Calculated properties

LiTaO2F2 (P4/nmm) by HSE06 hybrid DFT => calculated VBM–CBM gap 3.51 eV
orthorhombic iridium silicide (Ir5Si3) (Pbam) by r2SCAN meta-GGA => calculated VBM–CBM gap 0.00 eV
monoclinic potassium platinum telluride (KPtTe2) (C2/m) by HSE06 hybrid DFT => calculated VBM–CBM gap 1.09 eV
orthorhombic Cs-Au compound CsAu (Cmcm) by HSE06 hybrid DFT => calculated VBM–CBM gap 0.36 eV; vs experimental value: CsAu (Pm-3m): optical gap = 2.6 eV (optical absorption)
monoclinic MgS2O7 (P2_1) by evGW0 => calculated VBM–CBM gap 10.55 eV
monoclinic K2Be(SO4)2 (C2) by HSE06 hybrid DFT => calculated VBM–CBM gap 7.25 eV
tetragonal calcium iron nickel arsenide (CaFeNiAs2) (I-4m2) by r2SCAN meta-GGA => calculated VBM–CBM gap 0.00 eV
cubic silver telluride (Ag2Te) (Pm-3m) by DFT (PBE) => calculated VBM–CBM gap 0.38 eV; vs experimental value: Ag2Te (P21/c): band gap = 0.06 eV
orthorhombic U3B2C3 (Cmmm) by r2SCAN meta-GGA => calculated VBM–CBM gap 0.00 eV
trigonal barium magnesium molybdenum oxide (Ba2MgMoO6) (P-3m1), start: r²SCAN by GW (G₀W₀@r²SCAN) => calculated VBM–CBM gap 3.96 eV; vs experimental value: Ba2MgMoO6 (Fm-3m): band gap = 2.7 eV (powder, diffuse reflectance)
orthorhombic potassium nickel antimonide (K2NiSb2) (Cmcm) by r2SCAN meta-GGA => calculated VBM–CBM gap 0.00 eV
monoclinic Si5O7Cl6 (C2), no spin by r2SCAN meta-GGA => calculated VBM–CBM gap 6.39 eV
LiAlAsCl7 (P63mc) by HSE06 hybrid DFT => calculated VBM–CBM gap 4.73 eV
monoclinic Li2ThTeO6 (P2_1) by HSE06 hybrid DFT => calculated VBM–CBM gap 5.08 eV
hexagonal sodium barium phosphide (NaBaP) (P-62m) by DD-RSH-CAM with spin-orbit coupling => calculated VBM–CBM gap 1.73 eV
orthorhombic Mg4NiSiH4 (Pmm2) by HSE06 hybrid DFT => calculated VBM–CBM gap 1.03 eV
monoclinic WSbO5F (Cc) by r2SCAN meta-GGA => calculated VBM–CBM gap 3.42 eV
monoclinic thallium iron selenide (TlFeSe2) (C2/m) by HSE06 hybrid DFT => calculated VBM–CBM gap 1.81 eV; vs experimental value: band gap = 0.68 eV (electrical conductivity vs temperature)
elpasolite Cs2LiYCl6 (Fm-3m) by HSE06 hybrid DFT => calculated VBM–CBM gap 6.36 eV; vs experimental value: band gap = 7.5 eV (estimate from optical spectroscopy)
cubic potassium lithium lutetium chloride (K2LiLuCl6) (Fm-3m) by r²SCAN+rVV10 => calculated VBM–CBM gap 5.81 eV
monoclinic mercury aluminum oxide (HgAl2O4) (C2/m) by an optimally tuned hybrid with spin-orbit coupling => calculated VBM–CBM gap 4.96 eV
cubic tantalum antimonide (Ta3Sb) (Pm-3n) by r2SCAN meta-GGA => calculated VBM–CBM gap 0.00 eV; vs experimental value: band gap = 0 eV (a metal, no gap)
hexagonal Ba3(BO3)P (P6_3/mmc) by DFT (PBE) => calculated VBM–CBM gap 1.49 eV
TlCu(CN)2 (P21/c) by HSE06 hybrid DFT => calculated VBM–CBM gap 3.17 eV
cubic nickel boride (Ni3B2) (Fm-3m) by r2SCAN meta-GGA => calculated VBM–CBM gap 0.00 eV
rhombohedral Co6Fe3Ge3O16 (R3m) by r²SCAN+U => calculated VBM–CBM gap 0.93 eV
orthorhombic strontium lead oxide (SrPbO2) (Fdd2) by HSE06 hybrid DFT => calculated VBM–CBM gap 2.35 eV
trigonal cesium thorium chloride (Cs2ThCl6) (P-3m1) by r²SCAN+rVV10 => calculated VBM–CBM gap 5.20 eV
TlPO3 (P-31c) by r²SCAN+rVV10 => calculated VBM–CBM gap 2.62 eV
alpha-AuSe by r²SCAN+rVV10 => calculated VBM–CBM gap 0.00 eV; vs experimental value: AuSe (β, C2/m): band gap = 0.7 eV (bulk)
orthorhombic manganese oxide (MnO2) (Pbcn) by r2SCAN meta-GGA => calculated VBM–CBM gap 0.89 eV; vs experimental value: MnO2 (β): band gap = 0.26 eV (thermal gap from intrinsic conduction, intrinsic conductivity vs temperature)
MgMnN2 (Fd-3m) by r2SCAN meta-GGA => calculated VBM–CBM gap 1.25 eV